Relaxed structures from a DFT study of interstitial Si in CaF2 (Fm-3m)

They can include metastable forms and reference structures, such as a clean host or a free molecule. Learned potentials proposed many of the starting structures, and made any amorphous part.

A periodic cell (Ca20F40Si), relaxed in HSE06:
61
Lattice="-2.7192 5.4383 8.1575 8.1575 5.4383 2.7192 -8.1575 5.4383 -2.7192" pbc="T T T"
F -4.083 6.79 -1.361
F -4.057 4.102 -1.345
F -6.674 6.908 -1.199
Ca -2.711 2.829 0.018
Ca 0.021 5.371 0.024
Ca -2.828 8.072 0.003
Ca 0.018 9.734 0.009
Si 0.025 1.532 0.055
Ca -5.427 5.431 0.053
F -4.087 4.105 1.375
F 4.098 4.101 1.383
F -1.401 4.178 1.433
F 1.432 4.178 1.448
F -6.781 6.833 1.406
F -4.091 6.789 1.375
F -1.345 6.811 1.358
F 1.353 6.811 1.381
F 4.087 6.788 1.401
F -4.095 9.518 1.362
F -1.488 9.362 1.499
F 1.498 9.363 1.526
Ca -5.412 8.175 2.743
Ca -2.729 10.866 2.736
Ca 0.029 2.846 2.773
Ca -2.711 5.475 2.752
Ca 2.757 5.476 2.752
Ca 0.005 8.072 2.866
F -9.341 9.364 3.974
F -1.344 4.103 4.102
F 1.387 4.111 4.135
F -4.051 6.825 4.058
F -1.358 6.785 4.101
F 1.389 6.795 4.127
F 4.087 6.827 4.094
F -6.735 9.519 4.119
F -4.054 9.54 4.075
F -1.334 9.536 4.105
F 1.362 9.522 4.135
F -4.05 12.226 4.067
F -1.316 12.229 4.09
F 6.701 6.909 4.235
Ca -2.686 13.511 5.331
Ca -5.428 10.911 5.447
Ca 0.031 10.912 5.443
Ca 0.062 5.441 5.469
Ca 2.746 8.174 5.455
Ca -2.705 8.257 5.46
F -4.236 6.932 6.646
F -1.149 6.931 6.67
F 1.434 6.83 6.824
F 1.411 9.545 6.81
F 4.119 9.517 6.774
F -4.104 9.629 6.763
F -1.277 9.63 6.775
F 1.407 12.231 6.813
F -4.047 12.254 6.817
F -1.343 12.255 6.835
Ca 2.744 10.876 8.139
Ca 0.04 8.275 8.161
Ca 0.145 13.512 8.19
F 3.974 9.362 9.378

A periodic cell (Ca20F40Si, charge -1, net moment 1 μB), relaxed in HSE06 with forces of up to 0.12 eV/Å left:
61
Lattice="-2.7192 5.4383 8.1575 8.1575 5.4383 2.7192 -8.1575 5.4383 -2.7192" pbc="T T T"
F -4.078 4.05 -1.3
F -6.398 7.354 -1.028
Ca -5.438 5.43 0.01
Ca -2.849 8.057 0.028
Ca -0.36 10.29 -0.033
Ca -2.654 2.595 0.052
Ca -0.034 5.436 0.099
Si 0.469 1.843 0.379
F -4.145 4.089 1.344
F 4.015 4.097 1.349
F 1.309 6.972 1.348
F -1.448 6.67 1.369
F -4.167 6.775 1.368
F -4.186 9.438 1.406
F 1.297 9.624 1.392
F -1.512 4.019 1.508
F -6.852 6.844 1.451
F -1.439 9.17 1.529
F 1.254 4.399 1.612
Ca -2.788 10.807 2.649
Ca -2.818 5.416 2.736
Ca 2.824 5.498 2.761
Ca -5.486 8.155 2.807
Ca 0.019 2.953 2.935
Ca -0.026 8.094 2.902
F 5.744 5.702 3.077
F -1.394 12.297 3.857
F -1.509 6.727 4.032
F -4.169 6.775 4.041
F 1.409 6.761 4.048
F -4.059 9.461 4.121
F -9.59 9.6 4.069
F -1.396 9.649 4.084
F 1.351 9.56 4.06
F -4.025 12.146 4.118
F -1.37 4.145 4.201
F 4.015 6.919 4.23
F -6.835 9.552 4.168
F 1.356 4.169 4.275
Ca 2.664 8.19 5.449
Ca -0.005 10.929 5.429
Ca -2.732 13.525 5.351
Ca 0.007 5.582 5.528
Ca -2.531 8.235 5.521
Ca -5.37 10.798 5.512
F -0.249 7.885 5.741
F -3.805 6.667 6.599
F -1.348 12.391 6.717
F 4.096 9.465 6.77
F 1.502 9.69 6.765
F -4.036 12.134 6.842
F -6.717 12.167 6.793
F 1.562 6.736 6.899
F -4.066 9.42 6.858
F -1.298 9.844 6.914
F 1.31 12.295 6.864
Ca 0.243 8.291 7.956
Ca 2.74 10.938 8.206
Ca -0.037 13.661 8.178
F 3.898 9.234 9.355
F 1.348 12.301 9.501

A periodic cell (Ca20F40Si, charge -2), relaxed in HSE06:
61
Lattice="-2.7192 5.4383 8.1575 8.1575 5.4383 2.7192 -8.1575 5.4383 -2.7192" pbc="T T T"
F -4.108 4.079 -1.311
Ca -5.587 5.53 -0.147
Ca -2.838 8.041 0.015
Ca -0.28 10.32 0.003
Ca -2.695 2.625 0.069
Ca -0.079 5.275 0.137
Si 0.632 1.844 0.514
F 1.348 6.916 1.248
F -4.239 4.125 1.311
F -4.189 6.783 1.317
F -1.461 6.634 1.359
F -6.855 6.839 1.447
F 1.278 9.421 1.402
F -4.165 9.461 1.366
F -1.648 3.955 1.545
F -1.47 9.151 1.504
F 1.986 2.327 1.848
F 0.945 4.647 1.942
Ca -2.864 5.418 2.726
Ca -2.767 10.806 2.654
Ca 2.785 5.496 2.76
Ca -0.043 8.046 2.84
Ca -5.47 8.15 2.786
Ca -0.003 2.947 2.972
F 5.862 5.836 3.162
F -1.415 12.281 3.876
F -4.196 6.744 4.005
F -1.534 6.733 4.034
F 1.379 6.768 4.022
F 1.292 9.569 4.013
F -4.048 9.434 4.104
F -9.574 9.566 4.058
F -1.409 9.618 4.09
F -4.006 12.126 4.119
F -1.412 4.162 4.222
F 3.973 6.903 4.214
F -6.813 9.533 4.194
F 1.363 4.151 4.38
Ca 2.628 8.222 5.381
Ca -0.007 10.927 5.401
Ca -2.744 13.522 5.371
Ca -0.011 5.567 5.549
Ca -5.362 10.784 5.476
Ca -2.48 8.22 5.618
F -0.239 7.876 5.749
F -3.667 6.52 6.535
F -1.281 12.421 6.624
F 1.521 9.697 6.727
F -6.67 12.185 6.722
F 1.617 6.719 6.823
F -4.117 9.382 6.819
F 4.077 9.435 6.769
F -1.245 9.894 6.93
F -3.995 12.086 6.852
F 1.339 12.278 6.863
Ca 0.306 8.243 7.934
Ca 2.765 10.928 8.198
Ca -0.024 13.631 8.155
F 3.887 9.222 9.393
F 1.283 9.601 9.475
F 1.395 12.301 9.511

A periodic cell (Ca20F40Si, charge -3, net moment 1 μB), relaxed in HSE06:
61
Lattice="-2.7192 5.4383 8.1575 8.1575 5.4383 2.7192 -8.1575 5.4383 -2.7192" pbc="T T T"
F -4.111 4.064 -1.311
Ca -5.594 5.577 -0.16
F -5.703 8.377 -0.247
Ca -2.733 2.526 -0.026
Ca -2.87 8.059 0.013
Ca -0.244 10.383 0.024
Ca -0.167 5.168 0.196
Si 0.653 1.912 0.454
F 1.137 6.939 0.939
F -4.271 4.093 1.307
F -1.551 6.588 1.344
F -4.153 6.719 1.309
F 3.888 6.785 1.427
F 1.31 9.431 1.383
F -1.704 3.81 1.516
F -6.831 6.772 1.487
F -1.412 9.116 1.455
F -4.058 9.441 1.479
F 0.594 4.957 2.245
Ca -2.827 5.322 2.704
Ca -0.038 7.936 2.739
Ca -2.744 10.797 2.685
Ca 2.74 5.246 2.824
Ca -5.425 8.096 2.768
Ca 0.135 2.92 2.973
F 5.904 5.81 3.227
F -1.372 12.249 3.77
F -4.139 6.653 3.92
F 1.408 6.775 3.983
F 1.265 9.528 3.951
F -1.419 9.551 4.046
F -1.514 6.694 4.059
F -9.586 9.625 4.057
F -1.398 4.106 4.205
F 3.959 6.823 4.241
F -4.057 9.38 4.154
F -6.814 9.55 4.242
F -3.959 12.067 4.161
F 1.392 4.173 4.508
Ca 2.604 8.208 5.314
Ca -0.026 10.86 5.332
Ca -2.716 13.51 5.357
Ca -5.35 10.768 5.485
Ca -0.023 5.589 5.557
Ca -2.503 8.214 5.654
F -0.227 7.907 5.782
F -1.063 12.552 6.39
F -4.108 6.807 6.474
F 1.477 9.688 6.674
F -6.672 12.184 6.705
F 1.651 6.729 6.814
F 4.053 9.37 6.751
F -1.384 10.004 6.833
F -4.156 9.438 6.855
F -3.952 12.115 6.853
F 1.427 12.294 6.907
Ca 0.351 8.222 7.99
Ca 2.748 10.913 8.106
Ca -0.022 13.621 8.133
F 3.976 9.28 9.392
F 1.437 9.633 9.392

A periodic cell (Ca20F40Si, charge -4), relaxed in HSE06 with forces of up to 0.24 eV/Å left:
61
Lattice="-2.7192 5.4383 8.1575 8.1575 5.4383 2.7192 -8.1575 5.4383 -2.7192" pbc="T T T"
F -6.781 6.804 -1.441
F -3.988 4.068 -1.326
Ca -5.374 5.347 -0.117
Ca -2.728 2.716 -0.013
Ca -2.716 8.157 -0.003
Ca -0.07 5.339 0.115
F -6.549 6.534 1.096
F -4.109 4.062 1.347
F -1.47 4.062 1.284
F 1.374 4.075 1.278
F -4.025 6.809 1.255
F -4.019 9.504 1.254
F -1.365 6.813 1.382
F 4.168 6.803 1.402
F -1.362 9.5 1.381
F 1.335 6.798 1.453
F 1.335 9.514 1.462
Ca -2.836 5.531 2.646
Ca 2.78 5.527 2.605
Ca -2.838 10.78 2.649
Si -8.173 8.147 2.719
Ca -5.581 8.158 2.712
Ca 8.089 5.536 2.836
Ca 0.03 8.155 2.776
Ca -0.015 2.719 2.853
F -1.603 4.338 3.791
F 1.622 4.321 3.816
F -1.628 11.979 3.809
F 6.69 6.81 4.013
F -1.341 9.454 4.048
F -3.976 6.797 4.095
F 4.051 6.813 4.069
F -1.337 6.861 4.052
F 1.393 6.855 4.098
F 1.388 9.448 4.103
F -3.986 9.509 4.094
F -4.165 12.236 4.055
F -6.509 9.794 4.286
F -9.746 9.781 4.379
Ca 0.003 5.344 5.441
Ca -2.666 8.156 5.404
Ca 0 10.973 5.435
Ca -2.609 13.589 5.44
Ca 2.666 8.157 5.468
Ca -5.325 10.968 5.499
F -4.06 6.811 6.796
F -1.394 6.864 6.784
F 1.342 6.876 6.833
F -4.058 9.5 6.792
F -1.391 9.451 6.782
F 1.346 9.463 6.833
F 4.004 9.511 6.774
F -6.794 12.25 6.772
F -4.132 12.245 6.892
F 1.665 11.994 7.026
F -1.604 11.97 7.083
Ca -0.007 13.595 8.039
Ca -0.034 8.16 8.107
Ca 2.835 10.782 8.217
F 1.365 9.5 9.49
F 4.033 9.505 9.609

A periodic cell (Ca20F40Si, charge +4), relaxed in HSE06 with forces of up to 0.23 eV/Å left:
61
Lattice="-2.7192 5.4383 8.1575 8.1575 5.4383 2.7192 -8.1575 5.4383 -2.7192" pbc="T T T"
F -4.064 4.395 -1.354
F -4.356 7.033 -1.416
F -7.201 6.549 -1.101
Ca -3.138 8.365 -0.119
Ca -2.788 3.184 0.051
Ca -5.466 5.58 0.075
Si 0.007 1.355 0.276
F -0.543 10.704 0.357
F 0.511 3.023 0.465
F -1.293 1.794 1.314
F 3.647 4.362 1.344
F -3.929 9.873 1.328
F -4.061 4.397 1.405
F -1.346 4.575 1.412
F -4.113 7.028 1.374
F -6.79 7.125 1.367
F 1.036 6.582 1.459
F -1.513 8.034 1.543
F 1.49 9.2 1.499
Ca -5.388 8.42 2.695
Ca -2.716 5.835 2.76
Ca 2.841 5.863 2.828
Ca -2.778 11.197 2.778
Ca -0.008 3.072 2.9
Ca 0.114 8.293 3.096
F 1.461 4.372 3.923
F -1.34 9.845 3.897
F -9.424 9.505 4.01
F -6.705 9.757 4.047
F -4.085 9.859 4.02
F -1.356 12.543 4.038
F -1.315 4.421 4.065
F 4.202 7.17 4.139
F 1.496 7.017 4.218
F -4.079 7.113 4.197
F 1.38 9.786 4.191
F -4.092 12.525 4.178
F -1.308 7.057 4.362
Ca -2.742 8.565 5.246
Ca -2.696 13.934 5.192
Ca 0.044 11.192 5.412
Ca 0.071 5.582 5.486
Ca 2.788 8.463 5.496
Ca -5.46 11.166 5.456
F -1.25 9.667 6.608
F -4.115 9.684 6.687
F 1.333 7.027 6.777
F 1.446 9.786 6.828
F 4.148 9.878 6.751
F 1.407 12.45 6.777
F -1.471 12.443 6.911
F -3.688 7.154 7.123
F -4.167 12.339 7.196
F -1.422 6.605 7.402
Ca 0.127 8.417 7.955
Ca -2.684 10.809 7.992
Ca 2.738 11.081 8.144
Ca 0.309 13.829 8.123
Ca -2.741 14.004 8.148
F 3.822 9.396 9.358
F 1.548 12.515 9.556

A periodic cell (Ca20F40Si, charge +4), relaxed in DD-RSH-CAM:
61
Lattice="-2.7192 5.4383 8.1575 8.1575 5.4383 2.7192 -8.1575 5.4383 -2.7192" pbc="T T T"
F -4.059 4.056 -1.328
F -6.788 5.044 -1.32
Si -6.807 6.682 -1.295
F -5.153 6.723 -1.267
Ca -2.651 2.676 -0.124
Ca -2.739 8.087 0.143
Ca -5.164 4.973 0.32
F -6.846 6.646 0.373
F 1.961 5.14 0.715
F -0.316 1.224 1.399
F -1.281 4.006 1.378
F 4.195 3.962 1.433
F -4.134 6.645 1.358
F 1.344 7.676 1.38
F -4.099 9.442 1.383
F -1.379 9.47 1.356
F 1.309 2.87 1.478
F -3.876 3.806 1.514
F -1.372 6.714 1.518
Ca 2.9 5.481 2.687
Ca -5.393 8.167 2.712
Ca -2.743 5.412 2.836
Ca -2.785 10.729 2.768
Ca -0.098 8.029 2.921
Ca -0.326 2.961 3.037
F 4.434 6.663 3.972
F -1.445 9.457 4.048
F -1.413 12.198 3.998
F 1.313 3.976 4.075
F 1.482 6.67 4.111
F -4.117 6.769 4.071
F -9.485 9.449 4.123
F -4.121 9.45 4.072
F 1.346 9.424 4.085
F -6.763 9.459 4.071
F -4.134 12.104 4.062
F -1.511 4.171 4.294
F -1.331 6.764 4.423
Ca -2.838 8.154 5.396
Ca -5.457 10.752 5.384
Ca -0.163 10.76 5.395
Ca -2.856 13.447 5.407
Ca 0.119 5.368 5.506
Ca 2.745 8.037 5.498
F 1.257 12.231 6.36
F 1.453 9.639 6.648
F -1.401 9.322 6.653
F -1.525 12.138 6.689
F -3.97 6.652 6.823
F 4.056 9.435 6.799
F -4.088 9.462 6.768
F 1.274 6.851 6.921
F -4.408 12.11 6.868
F -1.346 6.719 7.93
Ca -2.956 15.865 7.894
Ca 0.17 8.621 8.011
Ca 0.062 13.387 7.956
Ca 2.756 10.826 8.083
Ca -2.814 10.893 8.103
F 3.952 9.261 9.398
F 1.486 12.227 9.36

A periodic cell (Ca20F40Si, charge +3, net moment 1 μB), relaxed in DD-RSH-CAM:
61
Lattice="-2.7192 5.4383 8.1575 8.1575 5.4383 2.7192 -8.1575 5.4383 -2.7192" pbc="T T T"
F -6.689 4.915 -1.603
Si -6.717 6.595 -1.49
F -5.018 6.69 -1.533
F -4.117 4.119 -1.255
Ca -2.705 2.74 -0.071
Ca -2.756 8.093 0.115
Ca -5.325 5.173 0.396
F 1.98 5.113 0.67
F -0.271 1.145 1.279
F 1.359 2.809 1.346
F -4.045 6.686 1.334
F -1.377 9.45 1.321
F -1.239 3.909 1.413
F 4.183 3.989 1.413
F -4.113 9.438 1.385
F -3.95 3.917 1.479
F -1.319 6.684 1.489
F -6.86 6.762 1.495
F 1.432 7.504 1.54
Ca 2.837 5.526 2.677
Ca -5.473 8.103 2.707
Ca -2.681 5.363 2.808
Ca -2.837 10.708 2.774
Ca -0.119 8.027 2.922
Ca -0.135 2.774 3.063
F 1.357 4.083 4.009
F 4.369 6.72 4.047
F -4.08 6.756 4.027
F -9.56 9.428 4.048
F 1.302 9.391 4.047
F -1.465 9.463 4.041
F -1.491 12.169 3.957
F 1.441 6.697 4.137
F -4.183 9.444 4.086
F -6.829 9.477 4.072
F -4.171 12.101 4.083
F -1.409 4.081 4.206
F -1.362 6.744 4.401
Ca -2.855 8.168 5.379
Ca -5.524 10.771 5.405
Ca -0.098 10.861 5.388
Ca -2.834 13.45 5.371
Ca 0.102 5.365 5.46
Ca 2.765 8.043 5.451
F -1.405 9.351 6.624
F 1.498 9.648 6.588
F -1.517 12.172 6.707
F -4.003 6.675 6.785
F 1.281 6.875 6.847
F 4.093 9.445 6.785
F -4.118 9.458 6.771
F 1.318 12.215 6.787
F -4.402 12.098 6.868
F -1.331 6.696 7.744
Ca -3.015 15.871 7.821
Ca 0.203 8.653 7.946
Ca -2.802 10.848 8.088
Ca 2.717 10.899 8.065
Ca 0.031 13.478 8.083
F 3.916 9.244 9.351
F 1.479 12.261 9.482

A periodic cell (Ca20F40Si, charge +2), relaxed in DD-RSH-CAM with forces of up to 0.22 eV/Å left:
61
Lattice="-2.7192 5.4383 8.1575 8.1575 5.4383 2.7192 -8.1575 5.4383 -2.7192" pbc="T T T"
F -6.583 6.913 -1.585
F -3.984 4.089 -1.222
Ca -2.665 2.683 0.04
Ca -0.203 10.672 0.011
Ca -0.091 5.544 0.051
Ca -2.77 8.176 0.075
Ca -5.465 5.236 0.2
F -6.852 6.747 1.227
F -4.118 6.74 1.267
F -1.388 4.079 1.355
F 1.269 4.234 1.417
F -1.405 6.812 1.447
F 1.363 6.873 1.437
F -4.128 9.519 1.389
F -1.456 9.46 1.401
F -4.079 4.022 1.453
F 4.088 4.221 1.452
F 1.215 9.54 1.502
Ca -0.075 2.738 2.713
Ca -2.741 5.415 2.74
Ca -5.442 8.126 2.668
Ca -2.741 10.852 2.741
Ca 2.726 5.544 2.812
Ca -0.041 8.126 2.816
F -1.403 4.021 4.027
F 1.34 4.006 4.016
F -4.079 6.81 4.035
F -9.655 9.528 3.982
F -6.704 9.538 3.985
F 6.897 6.737 4.083
F 4.124 6.813 4.124
F -4.029 9.46 4.082
F -1.356 9.517 4.095
F -4.222 12.177 4.117
F -1.448 12.248 4.078
F -1.366 6.739 4.215
F 1.336 9.446 4.188
F 1.369 6.748 4.256
Ca -0.019 5.236 5.279
Ca -2.715 8.175 5.407
Ca -0.051 10.979 5.392
Ca -2.816 13.56 5.44
Ca 2.752 8.177 5.487
Ca -5.28 10.674 5.47
Si -8.181 11.534 5.46
F -7.05 12.311 6.597
F -3.952 6.746 6.787
F -4.014 9.444 6.825
F 4.063 9.518 6.844
F -1.414 9.659 6.753
F 1.404 9.658 6.79
F -1.434 12.303 6.844
F 1.313 12.305 6.765
F -4.25 12.187 6.851
F -1.15 6.873 7.039
F 1.099 6.887 7.067
Ca 2.764 10.979 8.149
Ca -0.026 8.866 8.184
Ca -0.022 13.684 8.18
F 3.97 9.443 9.533
F 1.391 12.301 9.514

A periodic cell (Ca20F40Si), relaxed in DD-RSH-CAM with forces of up to 0.16 eV/Å left:
61
Lattice="-2.7192 5.4383 8.1575 8.1575 5.4383 2.7192 -8.1575 5.4383 -2.7192" pbc="T T T"
F -4.085 6.787 -1.362
F -4.059 4.1 -1.344
F -6.683 6.926 -1.197
Ca -2.714 2.833 0.013
Ca -5.434 5.431 0.048
Ca 0.021 5.368 0.025
Ca -2.841 8.067 0.001
Ca 0.017 9.704 0.007
Si 0.026 1.527 0.073
F -4.091 4.106 1.369
F 4.099 4.097 1.38
F -1.404 4.184 1.435
F -6.781 6.833 1.411
F -4.095 6.787 1.368
F -1.347 6.814 1.353
F 1.347 6.814 1.381
F 4.077 6.784 1.4
F -4.096 9.517 1.361
F 1.432 4.184 1.453
F -1.483 9.35 1.491
F 1.489 9.351 1.52
Ca -2.711 5.474 2.749
Ca -5.411 8.175 2.745
Ca -2.723 10.865 2.732
Ca 0.029 2.857 2.784
Ca 2.755 5.476 2.752
Ca 0.003 8.066 2.878
F -4.051 6.821 4.049
F -9.345 9.352 3.981
F -1.343 4.102 4.106
F 1.384 4.113 4.141
F -1.357 6.781 4.096
F 1.387 6.794 4.129
F 4.087 6.825 4.094
F -6.734 9.519 4.121
F -4.049 9.54 4.072
F -1.336 9.532 4.105
F 1.362 9.522 4.135
F -4.043 12.224 4.064
F -1.315 12.227 4.094
F 6.707 6.926 4.238
Ca -2.686 13.507 5.32
Ca -5.425 10.909 5.447
Ca 0.031 10.911 5.445
Ca 0.059 5.445 5.476
Ca 2.748 8.174 5.454
Ca -2.706 8.257 5.463
F -4.252 6.952 6.635
F -1.132 6.952 6.664
F 1.446 6.829 6.824
F 1.416 9.547 6.812
F 4.12 9.515 6.772
F -4.104 9.638 6.762
F -1.274 9.639 6.776
F 1.409 12.229 6.816
F -4.045 12.258 6.817
F -1.344 12.259 6.839
Ca 2.749 10.879 8.143
Ca 0.045 8.281 8.156
Ca 0.156 13.507 8.19
F 3.98 9.35 9.382

A periodic cell (Ca20F40Si, charge -1, net moment 1 μB), relaxed in DD-RSH-CAM with forces of up to 0.23 eV/Å left:
61
Lattice="-2.7192 5.4383 8.1575 8.1575 5.4383 2.7192 -8.1575 5.4383 -2.7192" pbc="T T T"
F -4.079 4.05 -1.305
F -6.365 7.411 -1.002
Ca -2.664 2.594 0.043
Ca -5.44 5.43 0.002
Ca -2.849 8.051 0.027
Ca -0.367 10.304 -0.044
Ca -0.036 5.423 0.102
Si 0.541 1.831 0.445
F -4.157 4.097 1.347
F 1.297 6.976 1.33
F -1.46 6.661 1.35
F -4.169 6.773 1.354
F -4.175 9.443 1.397
F 1.296 9.607 1.383
F -1.529 4.011 1.519
F -6.853 6.852 1.453
F -1.44 9.164 1.505
F 1.204 4.431 1.668
Ca -2.817 5.421 2.735
Ca -2.787 10.802 2.657
Ca 2.815 5.497 2.77
Ca -5.478 8.155 2.801
Ca -0.029 8.101 2.887
Ca 0.015 2.975 2.972
F 5.779 5.742 3.124
F -1.392 12.303 3.891
F -4.184 6.748 4.012
F -1.511 6.745 4.015
F 1.393 6.771 4.041
F -4.059 9.449 4.123
F -9.596 9.58 4.074
F -1.394 9.64 4.089
F 1.343 9.56 4.056
F -4.015 12.136 4.117
F -1.379 4.16 4.219
F 4.002 6.905 4.217
F -6.832 9.55 4.173
F 1.365 4.17 4.299
Ca 2.676 8.189 5.423
Ca -0.007 10.934 5.426
Ca -2.741 13.527 5.358
Ca 0.018 5.577 5.521
Ca -2.527 8.232 5.531
Ca -5.37 10.797 5.501
F -0.279 7.845 5.766
F -3.843 6.668 6.585
F 1.507 9.679 6.74
F -1.337 12.393 6.703
F 4.093 9.451 6.77
F -4.033 12.137 6.836
F -6.713 12.167 6.776
F 1.587 6.748 6.877
F -4.058 9.427 6.858
F -1.276 9.841 6.924
F 1.313 12.292 6.861
Ca 0.27 8.275 7.934
Ca 2.731 10.941 8.183
Ca -0.03 13.652 8.175
F 3.886 9.241 9.363
F 1.291 9.543 9.492
F 1.345 12.286 9.509

A periodic cell (Ca20F40Si, charge -2), relaxed in DD-RSH-CAM:
61
Lattice="-2.7192 5.4383 8.1575 8.1575 5.4383 2.7192 -8.1575 5.4383 -2.7192" pbc="T T T"
F -4.116 4.084 -1.315
Ca -5.586 5.52 -0.142
Ca -2.835 8.033 0.018
Ca -0.29 10.329 -0.005
Ca -2.709 2.633 0.07
Ca -0.086 5.263 0.146
Si 0.663 1.839 0.562
F 1.354 6.9 1.243
F -4.24 4.126 1.32
F -4.185 6.783 1.306
F -1.464 6.634 1.358
F 1.269 9.393 1.395
F -4.161 9.465 1.365
F -1.656 3.975 1.542
F -6.851 6.847 1.456
F -1.47 9.153 1.485
F 1.987 2.331 1.843
F 0.943 4.647 1.958
Ca -2.858 5.42 2.731
Ca -2.764 10.801 2.66
Ca 2.78 5.5 2.76
Ca -5.469 8.147 2.788
Ca -0.043 8.054 2.828
Ca 0.001 2.958 2.995
F 5.88 5.861 3.192
F -1.411 12.289 3.891
F -4.215 6.719 3.974
F -1.533 6.746 4.028
F 1.371 6.776 4.021
F 1.291 9.567 4.017
F -4.054 9.431 4.101
F -9.59 9.559 4.06
F -1.406 9.611 4.087
F -3.992 12.114 4.125
F -1.409 4.164 4.223
F 3.962 6.898 4.21
F -6.815 9.536 4.198
F 1.363 4.15 4.389
Ca 2.63 8.224 5.373
Ca -0.008 10.935 5.397
Ca -2.738 13.516 5.373
Ca -0.003 5.567 5.547
Ca -5.362 10.787 5.474
Ca -2.476 8.224 5.629
F -0.253 7.849 5.772
F -3.691 6.515 6.512
F -1.257 12.437 6.609
F 1.515 9.686 6.722
F -6.659 12.194 6.719
F 1.631 6.73 6.818
F -4.128 9.386 6.819
F 4.08 9.425 6.769
F -3.991 12.082 6.849
F -1.265 9.905 6.899
F 1.343 12.28 6.867
Ca 0.323 8.243 7.927
Ca 2.759 10.928 8.181
Ca -0.028 13.629 8.154
F 3.89 9.222 9.401
F 1.287 9.605 9.466
F 1.398 12.297 9.517

A periodic cell (Ca20F40Si, charge -3, net moment 1 μB), relaxed in DD-RSH-CAM with forces of up to 0.10 eV/Å left:
61
Lattice="-2.7192 5.4383 8.1575 8.1575 5.4383 2.7192 -8.1575 5.4383 -2.7192" pbc="T T T"
F -4.111 4.04 -1.305
F -5.663 8.382 -0.163
Ca -5.552 5.548 -0.127
Ca -2.776 2.55 -0.048
Ca -2.854 8.033 0.009
Ca -0.194 10.309 0.085
Ca -0.188 5.212 0.188
Si 0.688 1.9 0.376
F 0.991 7.036 0.843
F -4.272 4.075 1.301
F -4.135 6.697 1.292
F -1.562 6.567 1.397
F -1.416 9.087 1.437
F 1.352 9.431 1.439
F -1.681 3.804 1.497
F -6.811 6.753 1.489
F 3.769 6.752 1.49
F -4.018 9.431 1.495
F 0.678 4.954 2.184
Ca -2.817 5.279 2.714
Ca -0.064 7.916 2.747
Ca -2.732 10.793 2.691
Ca -5.411 8.072 2.757
Ca 2.764 5.205 2.88
Ca 0.19 2.931 2.959
F 6.013 5.898 3.29
F -1.329 12.245 3.747
F -4.171 6.559 3.873
F 1.391 6.763 3.976
F -1.404 9.519 3.999
F 1.272 9.524 3.956
F -1.528 6.684 4.1
F -9.576 9.583 4.068
F -1.378 4.094 4.191
F -4.07 9.336 4.162
F -3.884 11.991 4.229
F 3.951 6.79 4.276
F -6.847 9.585 4.253
F 1.386 4.171 4.521
Ca 2.57 8.212 5.294
Ca -0.038 10.849 5.304
Ca -2.699 13.512 5.376
Ca -5.355 10.758 5.473
Ca -0.029 5.592 5.573
Ca -2.525 8.255 5.656
F -0.195 7.938 5.781
F -4.363 7.064 6.374
F -1.004 12.562 6.353
F 4.047 9.299 6.74
F 1.455 9.699 6.687
F -1.54 10.067 6.688
F -6.682 12.159 6.702
F 1.696 6.745 6.801
F -4.188 9.535 6.895
F -4.01 12.204 6.888
F 1.445 12.317 6.94
Ca 0.416 8.185 7.987
Ca 2.745 10.9 8.104
Ca -0.021 13.608 8.135
F 4.016 9.376 9.382
F 1.474 9.585 9.4
